Simulation summary

Task: estimate the DFT-PBE result for orthorhombic ZrRuP (uniaxially strained by +0.5% along [001]).
Answer: calculated band-gap energy 0.0 eV
As measured, unstrained ZrRuP (Pnma) has a band gap of 0 eV (a metal, no gap).